Calculated properties

Within PBE, TiGeSi2N4O2 (space group P1) (remark: doubtful) is found to have a direction-averaged hole mass m_h (harmonic mean) of 2.812 m₀.
A neutral antimony vacancy (V_Sb) in CdSbS2Br (space group C2/m, No. 12) (pure-element reservoirs, 30-atom supercell) was studied in r2SCAN+D4, where its E_form equals 3.67 eV.
A sheet of PdTa2S3Te3 was studied in PBE, where its DOS near E_F (about ±0.4 eV) equals 0.254 states/eV per atom.
Within PBEsol, GaAlO3 (space group R32, No. 155) is found to have a C44 of 105.8 GPa, a Hill-averaged Poisson ratio of 0.280, a polycrystalline P-wave velocity of 8.621 km s⁻¹, a transverse sound velocity v_t of the polycrystalline aggregate of 4.767 km s⁻¹ and a θ_D^el of 756.5 K.
Within PBEsol, a (010)-oriented Au2O3 surface (space group Fdd2, No. 43) (film 6.4 angstroms in thickness) is found to have an E_vac − E_CBM of 6.48 eV.
Within PBE, neutral antisite germanium on the silicon sublattice (Ge_Si) in Ge7Si (space group R3m, No. 160) (32-atom supercell, Si-rich conditions) (remark: doubtful) is found to have an E_form of -0.11 eV.
Aluminum-site germanium (Ge_Al) in cubic AlN (space group F-43m, No. 216) (substituted fraction x = 1/27) was studied in LDA (remark: doubtful: it includes the strain energy of another functional's geometry), where its substitution energy E_sub equals 3.88 eV.
Within HSE06@PBE, the (010) surface of LiLa2TaO6 (space group P21/c) (11.5 Å film) is found to have a calculated VBM–CBM gap of 5.16 eV.
Within r²SCAN, SnSi5C6 (space group Pm, No. 6) is found to have a calculated widest DOS gap near the Fermi level E_F of 1.233 eV and a calculated energy gap between occupied and unoccupied states of 1.233 eV.
The (10-10) surface of wurtzite InAs (space group P63mc) (15.1 Å film) was studied in TPSS, where its calculated smallest direct gap equals 0.440 eV. As measured, InAs (wurtzite, P63mc) has a band gap of 0.48 eV (nanostructure, 10 K, polarized photocurrent spectroscopy).
Within PBEsol, SnGeSi2O8 (space group Pm, No. 6) is found to have a direction-averaged hole mass m_h (harmonic mean) of 1.371 m₀, a G_Hill of 142.8 GPa, a Hill Young's modulus E_H of 358.9 GPa, a frequency of the highest optical mode at Γ in the computed cell of 874.8 1/cm, a mixing energy relative to GeSiO4 and SnSiO4 in the Pmn21 structure of 16.33 meV atom⁻¹ and a Hill-averaged Poisson ratio of 0.257.
a (110)-oriented face-centered cubic Hf surface (film 4.7 angstroms in thickness) was studied in rSCAN (remark: doubtful: it includes the strain energy of another functional's geometry), where its E_surf equals 1.84 J m⁻².
Within HSE06, a 2D slab of Hf4P2SeS3Cl2 (remark: doubtful) is found to have an ionization potential of 5.70 eV.
TiZrGeSi3 (space group C222, No. 21) was studied in r2SCAN+D3(BJ)-ATM, where its DOS near E_F (about ±0.4 eV) equals 0.326 states/eV per atom.
A neutral chlorine vacancy (V_Cl) in hexagonal CsMgCl3 (cell size N_atoms = 30) was studied in PBE, where its average outward movement of the atoms coordinating the defect site equals -0.034 Å and its maximum displacement of a host atom from its unrelaxed position equals 0.095 Å.
A neutral beryllium vacancy (V_Be) in BeCdSi2P4 (space group I-4, No. 82) (cell size N_atoms = 32) was studied in WC (remark: doubtful: the moment doesn't fit the electron count, so bands are partly filled on this k-mesh), where its M_tot per cell equals 0.876 μB and its max. atomic spin moment m_s equals 0.059 μB.
Nitrogen-site silicon (Si_N) (site 4 of 4) in In3GaN4 (space group Pm, No. 6) (doped with 25% silicon) was studied in revPBE, where its calculated energy gap between occupied and unoccupied states equals 0.000 eV.
a (110)-oriented NiW surface (space group P4/mmm, No. 123) (film 5.6 angstroms in thickness) was studied in PBEsol (remark: doubtful), where its DOS near E_F (about ±0.2 eV) equals 1.047 states/eV per atom.
Within PBE, S substituting for Sb (next to 3 Al and 1 In) in InAlSb2 (space group R3m) (1 in 14) is found to have a cell parameter a of 4.511 Å, a c lattice constant of 22.38 Å, a mean distance between the dopant and its 4 nearest neighbours of 2.636 Å and a ΔV_atom/V_atom of -0.883 %.
Within PBEsol, Gd2ThFe9 (space group R3m, No. 160) is found to have a mass density of 9.986 g/cc, a mean nearest-neighbour distance of 2.545 Å, a cell parameter a of 5.009 Å, a c lattice constant of 24.09 Å, an average bond length from Th to its 16 closest atoms of 3.015 Å and an average bond length from Gd to its 16 closest atoms of 3.038 Å.
A neutral silicon vacancy (V_Si) in WMoCSi (space group P3m1, No. 156) (pure-element reservoirs, 36-atom supercell) was studied in PBEsol, where its E_form equals 1.70 eV.
The (11-20) surface of gray As (space group R-3m) (17.1 Å film) was studied in PBE, where its work function equals 4.73 eV. In the lab, As (R-3m) shows a work function of 3.75 eV (polycrystal, not well substantiated, photoelectric).
Within r2SCAN+rVV10, neutral antisite vanadium on the tungsten sublattice in VWGe2Si2 (space group Amm2, No. 38) (pure-element reservoirs, 36-atom supercell) (remark: doubtful: it includes the strain energy of another functional's geometry) is found to have an E_form of -0.37 eV.
TaNbC2 (space group P4/mmm, No. 123) was studied in r²SCAN, where its DOS near E_F (about ±0.2 eV) equals 0.315 states/eV per atom and its average band velocity magnitude at E_F equals 9.203 10⁵ m/s.
Within HSE06@PBE, Ca2AsBr (space group P3m1, No. 156) is found to have a calculated VBM–CBM gap of 2.45 eV.
Within optB88-vdW, the (001) surface of orthorhombic PtSi (space group Pnma) (8.9 Å film) is found to have a DOS near E_F (about ±0.2 eV) of 0.382 states/eV per atom.
A neutral aluminum vacancy (V_Al) (site 2 of 2) in Ga3AlAs4 (space group Pm, No. 6) (cell size N_atoms = 32) was studied in PBEsol, where its average outward movement of the atoms coordinating the defect site equals -0.235 Å and its maximum displacement of a host atom from its unrelaxed position equals 0.280 Å.
Within r²SCAN, tin-site titanium (Ti_Sn) (site 2 of 2) in ZrSn3O8 (space group Immm, No. 71) (substituted fraction x = 1/6) is found to have a cell parameter a of 6.401 Å, a unit-cell parameter b of 6.731 Å, a c lattice constant of 6.769 Å, a mean distance between the dopant and its 6 nearest neighbours of 1.999 Å and a ΔV_atom/V_atom of -1.725 %.
AlIn3N4 (space group Pm-3m) was studied in PBE (remark: doubtful: the cell and its end members may not have kept one structure), where its mixing energy relative to AlN and InN in the Fm-3m structure equals 192.6 meV atom⁻¹.
Within LDA, Ge4SOSeTe (space group Pm, No. 6) (remark: doubtful) is found to have a direction-averaged hole mass m_h (harmonic mean) of 0.452 m₀.
Within PBE, Ga6Al2AsP5Sb2 (space group Pm, No. 6) is found to have an average bond length from As to its 4 closest atoms of 2.489 Å and an average bond length from P to its 4 closest atoms of 2.427 Å.
Bi substituting for Se (site 3 of 5) in W4Se5S3 (space group Cm) (1 in 10) was studied in LDA (remark: doubtful: the moment doesn't fit the electron count, so bands are partly filled on this k-mesh), where its M_tot per cell equals 0.710 μB and its max. atomic spin moment m_s equals 0.096 μB.